Calculated properties

compound	space group	system	functional	remark	result	measured
aragonite (CaCO3)	-	-	DFT (PBEsol)	-	volume per atom 11 Å^3/atom	volume 11.36 Å³/atom (diffraction)
ordered Hf0.5Zr0.5Si	Pmn21	-	DFT (PBEsol)	-	theoretical E_g 0.0 eV	-
GeO2	C2221	-	DFT (PBEsol)	doubtful	average nearest-neighbor distance ⟨d_NN⟩ 1.757 Å; cell parameter along the b axis 9.053 Å; mean Ge-site bond distance (CN = 4) 1.764 Å	-
Cd2AsCl	P3m1	-	PBE+D3(BJ)	-	lowest ω_opt(Γ) (< 0 if imaginary) 32.02 cm-1	-
Sr2TaSnO6	P4/mmm	-	DFT (PBEsol)	-	mean density of states in a window of roughly ±0.2 eV centred on E_F 0.111 states/eV per atom	-
CoNiCu2	R-3m	-	EAM (force field)	-	elastic stiffness coefficient c44 58.28 GPa; ν (Hill average) 0.293; polycrystalline longitudinal sound velocity 5.099 km s⁻¹; transverse sound velocity v_t of the polycrystalline aggregate 2.760 km s⁻¹; elastic Debye temperature θ_D 407.7 K	-
Li2NbVF6	R3	+1.12% shear strain between [0001] and [11-20]	DFT (r2SCAN)	doubtful	theoretical min. direct gap 0.582 eV	-
wurtzite CdTe	-	-	DFT (PBEsol)	without LO-TO splitting	ω_max(Γ) 144 cm-1	CdTe (F-43m): highest zone-centre phonon 141 cm⁻¹ (Raman scattering)
beta-Mg3As2	-	-	vdW-DF-C09	-	lowest ω_opt(Γ) (< 0 if imaginary) 112.3 cm-1	-
YAlO3	R32	at 8 GPa	MACE-MPA-0 (machine-learned potential)	-	volume per atom 11 Å^3/atom	YAlO3 (P63/mmc) at ambient pressure: volume 12.34 Å³/atom (diffraction)
B2 AlRu	Pm-3m	-	DFT (PBEsol)	without LO-TO splitting	ω_max(Γ) 323 cm-1	-
MgZn3O4	P-43m	+1.5% uniaxial strain along [001]	PET-MAD-S 1.6+D3(BJ) (machine-learned potential)	-	strain-induced change in total energy 0.468 meV/atom; σ_uniaxial (tensile > 0) 0.866 GPa	-
Cu4PtNi2Al	R-3m	at 3 GPa	vdW-DF-cx	-	mean density of states in a window of roughly ±0.2 eV centred on E_F 0.500 states/eV per atom	-
ZrTaTi6Si8	Pmm2	-	DFT (PBE)	-	volume per atom 15 Å^3/atom	-
SrPbPI	Pmm2	-	rev-vdW-DF2	doubtful: the gap is so narrow that the bands may be crossed or inverted	theoretical E_g 0.0 eV	-
ZnInAlO4	R3m	-	DFT (PBE)	-	lowest ω_opt(Γ) (< 0 if imaginary) 91.86 cm-1	-
FeCo2Ni	C2/m	-	DFT (PBEsol)	-	mean density of states in a window of roughly ±0.2 eV centred on E_F 1.092 states/eV per atom; mean carrier speed at the Fermi energy 2.595 10⁵ m/s; spin polarization around the Fermi energy -72.64 %; largest local spin magnetic moment μ_spin 2.574 μB	-
CdZnSSe	Pmm2	+1.2% uniaxial strain along [010]	CHGNet 0.3.0 (machine-learned potential)	-	strain-induced change in total energy 0.504 meV/atom; σ_uniaxial (tensile > 0) 0.456 GPa	-
TiRuIrAl	P4mm	+2% uniaxial strain along [110], other dimensions held	PET-OMat-S (machine-learned potential)	-	lowest ω_opt(Γ) (< 0 if imaginary) 128.8 cm-1	-
Co2PtNi	Cmmm	-	MACE-MPA-0 (machine-learned potential)	-	volume per atom 12 Å^3/atom	-
wurtzite SnC	P63mc	-	DFT (PBEsol)	without LO-TO splitting	ω_max(Γ) 641 cm-1	-
Ta2O5	Pmm2	+1.2% biaxial strain in the (001) plane	DFT (PBEsol)	-	volume per atom 13 Å^3/atom	unstrained Ta2O5 (Pmmm): volume 12.73 Å³/atom (diffraction)
ordered Hf0.5Zr0.25Ti0.25O2	Pm	-	DFT (PBEsol)	-	shortest Hf–X distance (X in the first shell) 2.040 Å; maximum first-shell bond length around hafnium 2.295 Å	-
MnSSe	-	two-dimensional crystal	DFT (PBE)	-	magnetic moment 1.0 Bohr magnetons per atom	-